DFT results

Crystal  Space group  System  experiment  Method  Remark  Result
iridium palladium nickel silicide (IrPdNi2Si4)  Pm  -  -  PBE  doubtful: it includes the strain energy of another functional's geometry  ΔE$_{f}$ -0.53 eV per atom
niobium tungsten sulfide (NbWS$_{4}$)  P$\bar{6}$m2, no. 187  -  -  PBE  doubtful: it includes the strain energy of another functional's geometry  ΔE$_{f}$ -0.93 eV per atom
GeSiO$_{4}$  C222$_{1}$, no. 20  (010) in-plane biaxial strain of -1%  -  HSE06+D3(BJ)  -  computed minimum direct band gap 6.306 eV
tantalum tungsten molybdenum selenide (TaWMo$_{2}$Se$_{8}$)  Pmm2, no. 25  (010) in-plane biaxial strain of +2%  -  GFN1-xTB (tight binding)  -  volume 19.7 Å³/atom
O  P3221  -  -  r2SCAN+D3(BJ)  -  harmonic mean of the directional hole effective masses 3.217 m0
alpha-quartz GeO$_{2}$  P3$_{2}$21, no. 154  -  volume 13.54 Å³/atom (298 K, diffraction)  rigid-ion Morse (force field)  -  volume 16.6 Å³/atom
cadmium zinc selenide (Cd$_{5}$ZnSe$_{6}$)  R3, no. 146  -  -  PET-MAD-S 1.6 (machine-learned potential)  -  volume 27.7 Å³/atom
beta-WC  -  -  -  r²SCAN  doubtful  mean Fermi speed 7.757 10⁵ m/s
NaRuO2  R-3m  -  -  PBE  -  lowest zone-centre optic mode frequency (negative when imaginary) 172.3 cm^-1
rock-salt NaH  -  -  -  HSE06@PBE  -  computed bandgap energy 4.85 eV
CdHgSTe  P3m1, no. 156  +1% [0001] uniaxial strain  -  PBE+D3(BJ)  without LO-TO splitting  highest-frequency Γ mode without LO–TO splitting 251 cm^-1
cobalt nickel silicide (Co$_{3}$NiSi$_{8}$)  Pm$\bar{3}$m, no. 221  +1.6% [001] uniaxial strain  -  PBE  -  volume 13.0 Å³/atom
GeSSe  -  isolated sheet, in-plane strain: -1.5%, biaxial  -  PBE  -  mean NN distance 2.475 Å; height difference Δz between the highest and lowest atoms 2.933 Å; shortest Ge–neighbor distance in the first coordination shell 2.445 Å; distance from Ge to its farthest first-shell neighbor 2.533 Å
NiSi  Pmmn  at 12 GPa  -  PBEsol  -  lowest zone-centre optic mode frequency (negative when imaginary) 187.8 cm^-1
Ga6AlP7  R3m  -  -  PBE  -  unit-cell edge length a 3.894 Å; unit-cell parameter c 66.74 Å; ρ 3.764 g/cm3; mean NN distance 2.383 Å
B$_{5}$N$_{4}$P  R3m, no. 160  -  -  PET-MAD-S 1.6 (machine-learned potential)  -  bulk modulus 293 GPa
orthorhombic BaTiO$_{3}$  -  (001) in-plane biaxial strain of -1.6%  -  PET-MAD-S 1.6 (machine-learned potential)  -  E(ε) − E(0) 7.125 meV/atom; mean in-plane stress σ$_{∥}$ (positive = tensile) -5.661 GPa
scandium aluminum oxide (ScAlO$_{3}$)  R32, no. 155  -  -  SevenNet-l3i5+D3(BJ) (machine-learned potential)  without LO-TO splitting  highest-frequency Γ mode without LO–TO splitting 685 cm^-1
niobium tantalum phosphide (NbTa$_{3}$P$_{4}$)  Pm, no. 6  +1.2% [100] uniaxial strain  -  LDA  -  electronic density of states near the Fermi level (within about 0.2 eV) 0.425 states/eV per atom
intermetallic TiCoAl$_{2}$  Fm$\bar{3}$m, no. 225  -  -  EAM (force field)  doubtful: the cell is unstable against strain in DFT  second-order elastic constant C$_{11}$ 37.74 GPa; second-order elastic constant C$_{12}$ 91.32 GPa; second-order elastic constant C$_{44}$ 34.96 GPa
SnPdTe$_{2}$S$_{2}$  P2/m, no. 10  -  -  PBEsol  -  volume 23.3 Å³/atom
LiBeP  P4/nmm  -  -  HSE06@PBE  -  computed minimum direct band gap 2.291 eV
tantalum selenide (TaSe$_{2}$)  -  isolated sheet  -  PBEsol  -  work function 4.69 eV
magnesium zinc oxide (Mg$_{4}$ZnO$_{5}$)  R$\bar{3}$m, no. 166  -  -  SevenNet-0 (machine-learned potential)  -  ΔE$_{f}$ -2.45 eV per atom
hcp Ti  -  +2.4% biaxial (0001) strain at constant perpendicular cell length  -  GFN1-xTB (tight binding)  -  E(ε) − E(0) 26.97 meV/atom; mean in-plane stress σ$_{∥}$ (positive = tensile) 7.669 GPa
SnSiC2  P63mc  -  -  PBE  -  volume 13.4 Å³/atom
intermetallic Fe$_{2}$Co$_{3}$Ni$_{3}$  P$\bar{4}$m2, no. 115  -  -  PBE  -  electronic density of states near the Fermi level (within about 0.2 eV) 0.737 states/eV per atom; spin polarisation in the vicinity of the Fermi level -56.52 %; highest spin moment of any atom 2.704 μ_B
ordered GeS0.2Se0.2Te0.6  Cm  +2% uniaxial strain along [010]  -  LDA  doubtful: the gap is so narrow that the bands may be inverted  harmonic mean of the directional hole effective masses 0.133 m0
tetragonal CaTiO$_{3}$  -  -3% [110] uniaxial strain  unstrained CaTiO3 (orthorhombic perovskite, Pnma): smallest direct gap 3.5 eV (Gamma-Gamma, approximate)  r²SCAN  -  computed minimum direct band gap 2.711 eV
lithium cobalt nickel oxide (Li$_{2}$CoNiO$_{4}$)  I$\bar{4}$m2, no. 119  -  -  PBE  doubtful: it includes the strain energy of another functional's geometry  E − E(Imma, form 1) 78.51 meV/atom
magnesium hafnium oxide (MgHfO$_{3}$)  C2/m, no. 12  -  -  SevenNet-0 (machine-learned potential)  -  lowest zone-centre optic mode frequency (negative when imaginary) 55.44 cm^-1
petříčekite (CuSe$_{2}$)  -  +1.6% biaxial (001) strain at constant perpendicular cell length  -  PBEsol  -  electronic density of states near the Fermi level (within about 0.2 eV) 0.490 states/eV per atom; E(ε) − E(0) 5.367 meV/atom; mean in-plane stress σ$_{∥}$ (positive = tensile) 2.832 GPa